Na5UO5 in C2/m by r²SCAN => highest magnetic moment on any atom 0.86 Bohr magnetons, net magnetization 0.00 T, E(lowest non-FM order) − E(FM) -3 meV per magnetic atom
LiOsF6 in R-3 by r²SCAN => atomic volume 12.5 Å³ per atom
Cu2MnTe3 in Imm2 by r²SCAN => width of the transparency window above the lowest plasmon 0.00 eV, bandwidth of hyperbolic dispersion 0.05 eV, metric chroma (C*) 13, L* 53, a* value -5, b* component in CIE L*a*b* color space -12
MnAl2O4 in Imma, (1 1 0) surface by r²SCAN => specific surface energy 1.15 J m⁻²
Al2SbP in I-42d by r²SCAN, at 300 K with vibrations => r2SCAN volume at 300 K including vibrational effects 24.71 Å³ per atom
ThAgSn2 in I4/mmm, (1 1 6) surface by r²SCAN => vacuum work function 3.80 eV
Zr2Si in I4/mcm by GGA-PBEsol => density 6.18 g/cm³, E_hull (compound itself excluded from the hull) -39 meV per atom, Fermi-level density of states 0.51 per eV per atom [measured: density 6 g/cm³ (C16)]
BaAg2Sn2 in I4/mmm, (1 0 3) surface by r²SCAN => vacuum work function 3.62 eV
In4BiAs3 in P-43m by r²SCAN+rVV10 => magnetic moment per atom 0.00 μB/atom
Sc2SeS in R-3m, spin-orbit: if heavy by anisotropic Eliashberg theory in r²SCAN => superconducting transition temperature from anisotropic Eliashberg theory in r2SCAN, including any correction for spin-orbit coupling 1.4 K
CuPt-type InGaP2 by r²SCAN => r2SCAN Boltzmann-transport lattice thermal conductivity κ_l along the best-conducting direction at 300 K 45.74 W/(m·K), r2SCAN gain in phonon thermal conductivity at 300 K with all elements monoisotopic 2.68 %
Fe2TeO6 in P42/mnm by r²SCAN => highest magnetic moment on any atom 3.90 Bohr magnetons, net magnetization 0.00 T, E(lowest non-FM order) − E(FM) -128 meV per magnetic atom [measured: ordered moment 4.2 μB (tetragonal, for Fe, neutron diffraction)]
YInO3 in I212121 by HSE06 => atomic volume 13.9 Å³ per atom [measured: YInO3 (P63cm): volume 13.86 Å³/atom (diffraction)]
CdAlSbS in R3m by Boltzmann equation in the hybrid HSE06 => off-diagonal fraction κ_OD/κ_L at 300 K from phonon Boltzmann transport at the HSE06 level 0.50 %, ratio of largest to smallest principal lattice thermal conductivity at 300 K from the phonon Boltzmann equation at the HSE06 level 1.12, lattice thermal conductivity along the least conductive direction at 300 K (BTE, HSE06) 9.29 W/(m·K), phonon ⟨Γ/ω⟩ at 300 K (HSE06, BTE) 1.21 %, orientationally averaged κ_ph at T = 300 K from the BTE with HSE06 force constants 10.03 W/(m·K), orientation-averaged phonon thermal conductivity at 300 K for a crystallite size of 20 nm, calculated with the HSE06 hybrid functional 2.249 W/(m·K)
Na2Ti6O13 in C2/m, (1 0 0) surface by r²SCAN => ionization potential 6.78 eV
Lu5Se4 in R-3m by r²SCAN => atomic volume 23.4 Å³ per atom